Calculations on C14 HfFe₂ with GGA-PBE yield a maximum on-site magnetic moment of 1.84 μB, a saturation magnetic polarisation Js of 0.83 T, an unsigned degree of spin polarisation at EF of 13 % and a magnetic energy difference ΔE = E_other − EFM (lowest-energy other order) of 46 meV per magnetic atom. As measured, HfFe2 (Fd-3m) has a net moment of 1.12 μB/atom (at 4.2 K).
Calculations on K₂UTcO₆ (Fm3̄m, No. 225) with HSE06 hybrid DFT yield a maximum on-site magnetic moment of 1.71 μB, a saturation magnetic polarisation Js of 0.00 T and a magnetic energy difference ΔE = E_other − EFM (lowest-energy other order) of -37 meV per magnetic atom.
With r2SCAN meta-GGA, we obtain for SrFe₄B₄ (P4₂/n, No. 86) a maximum on-site magnetic moment of 1.82 μB, a saturation magnetic polarisation Js of 0.00 T, an unsigned degree of spin polarisation at EF of 0.0 % and a magnetic energy difference ΔE = E_other − EFM (lowest-energy other order) of -68 meV per magnetic atom.
With r2SCAN meta-GGA, we obtain for Cu2FeRuS4 (I-42m) a maximum on-site magnetic moment of 3.15 μB, a saturation magnetic polarisation Js of 0.00 T, an unsigned degree of spin polarisation at EF of 0.0 % and a magnetic energy difference ΔE = E_other − EFM (lowest-energy other order) of -4 meV per magnetic atom.
With r2SCAN meta-GGA, we obtain for NiCoS₄ (P2/m, No. 10) a maximum on-site magnetic moment of 1.37 μB, a saturation magnetic polarisation Js of 0.39 T, an unsigned degree of spin polarisation at EF of 99 % and a magnetic energy difference ΔE = E_other − EFM (lowest-energy other order) of 5 meV per magnetic atom.
Calculations on CrRuAs (P6̄2m, No. 189) with GGA-PBE yield a maximum on-site magnetic moment of 2.86 μB, a saturation magnetic polarisation Js of 0.00 T, an unsigned degree of spin polarisation at EF of 0.0 % and a magnetic energy difference ΔE = E_other − EFM (lowest-energy other order) of -91 meV per magnetic atom.
Calculations on CuFe₃S₅ (P1, No. 1) with r2SCAN meta-GGA yield a maximum on-site magnetic moment of 3.36 μB, a saturation magnetic polarisation Js of 0.00 T and a magnetic energy difference ΔE = E_other − EFM (lowest-energy other order) of -499 meV per magnetic atom.
With r²SCAN+rVV10, we obtain for YMn₄Ga₂Ge₂ (I4/mmm, No. 139) a maximum on-site magnetic moment of 3.37 μB, a saturation magnetic polarisation Js of 0.00 T, an unsigned degree of spin polarisation at EF of 0.0 % and a magnetic energy difference ΔE = E_other − EFM (lowest-energy other order) of -52 meV per magnetic atom.
Calculations on FeO(OH)·H₂O (P2₁, No. 4) with r²SCAN+U+rVV10 yield a maximum on-site magnetic moment of 3.93 μB, a saturation magnetic polarisation Js of 0.00 T and a magnetic energy difference ΔE = E_other − EFM (lowest-energy other order) of -145 meV per magnetic atom.
With r2SCAN meta-GGA, we obtain for CsAgCuF5 (C2/c) a maximum on-site magnetic moment of 1.02 μB, a saturation magnetic polarisation Js of 0.00 T and an unsigned degree of spin polarisation at EF of 0.0 %.
With r2SCAN meta-GGA, we obtain for CuO (P42/mmc) a maximum on-site magnetic moment of 0.58 μB. Measurements on CuO (C2/c) find an ordered moment of 0.65 μB (for Cu).
With r²SCAN+U+rVV10, we obtain for Zn₃MnO₄ (Pmc2₁, No. 26) a maximum on-site magnetic moment of 3.99 μB, a saturation magnetic polarisation Js of 0.00 T and a magnetic energy difference ΔE = E_other − EFM (lowest-energy other order) of -95 meV per magnetic atom.
Calculations on CeMg₆Zn₃ (P6/mmm, No. 191) with r2SCAN meta-GGA (remark: the magnetic order is undecided) yield a maximum on-site magnetic moment of 1.05 μB, a saturation magnetic polarisation Js of 0.00 T, an unsigned degree of spin polarisation at EF of 0.0 % and a magnetic energy difference ΔE = E_other − EFM (lowest-energy other order) of -1 meV per magnetic atom.
With r2SCAN meta-GGA, we obtain for CsCoFeO₄ (I4̄, No. 82) a maximum on-site magnetic moment of 3.20 μB and a magnetic energy difference ΔE = E_other − EFM (lowest-energy other order) of -691 meV per magnetic atom.
Calculations on CoMnTe₂ (Pccm, No. 49) with r²SCAN+rVV10 yield a maximum on-site magnetic moment of 4.04 μB and a saturation magnetic polarisation Js of 0.00 T.
Calculations on KCuMn₂O₆ (C2/m, No. 12) with r²SCAN+U yield a maximum on-site magnetic moment of 2.68 μB, a saturation magnetic polarisation Js of 0.00 T and a magnetic energy difference ΔE = E_other − EFM (lowest-energy other order) of -73 meV per magnetic atom.
Calculations on LiWCl6 (R3) with r2SCAN meta-GGA (remark: the magnetic order is undecided) yield a maximum on-site magnetic moment of 0.59 μB, a saturation magnetic polarisation Js of 0.06 T and a magnetic energy difference ΔE = E_other − EFM (lowest-energy other order) of 1 meV per magnetic atom.
With r2SCAN meta-GGA, we obtain for LiCrSe₂ (Pnma, No. 62) a maximum on-site magnetic moment of 2.91 μB, a saturation magnetic polarisation Js of 0.00 T and a magnetic energy difference ΔE = E_other − EFM (lowest-energy other order) of -0.9 meV per magnetic atom.
Calculations on Sr₂Mn₂NiAs₃ (P6₃/mmc, No. 194) with r2SCAN meta-GGA yield a maximum on-site magnetic moment of 3.99 μB, a saturation magnetic polarisation Js of 0.00 T, an unsigned degree of spin polarisation at EF of 0.0 % and a magnetic energy difference ΔE = E_other − EFM (lowest-energy other order) of -314 meV per magnetic atom.
Calculations on Mn₄Rh₃Te₄ (P4̄3m, No. 215) with r²SCAN+rVV10 yield a maximum on-site magnetic moment of 4.13 μB, a saturation magnetic polarisation Js of 0.90 T, an unsigned degree of spin polarisation at EF of 81 % and a magnetic energy difference ΔE = E_other − EFM (lowest-energy other order) of 64.4 meV per magnetic atom.
With GGA-PBE, we obtain for Fe₃Co₃Ga₂ (Pn3̄m, No. 224) a maximum on-site magnetic moment of 2.68 μB, a saturation magnetic polarisation Js of 1.29 T, an unsigned degree of spin polarisation at EF of 38 % and a magnetic energy difference ΔE = E_other − EFM (lowest-energy other order) of 122 meV per magnetic atom.
With HSE06 hybrid DFT, we obtain for BaOs₂O₆ (P3̄1m, No. 162) a maximum on-site magnetic moment of 1.33 μB and a saturation magnetic polarisation Js of 0.00 T.
With GGA-PBE, we obtain for CrB₃O₆ (Fdd2, No. 43) a maximum on-site magnetic moment of 2.34 μB, a saturation magnetic polarisation Js of 0.00 T and a magnetic energy difference ΔE = E_other − EFM (lowest-energy other order) of -4 meV per magnetic atom.
Calculations on NbIrSb (F-43m) with GGA-PBE yield a maximum on-site magnetic moment of 0.24 μB, a saturation magnetic polarisation Js of 0.07 T, an unsigned degree of spin polarisation at EF of 12 % and a magnetic energy difference ΔE = E_other − EFM (lowest-energy other order) of 2 meV per magnetic atom.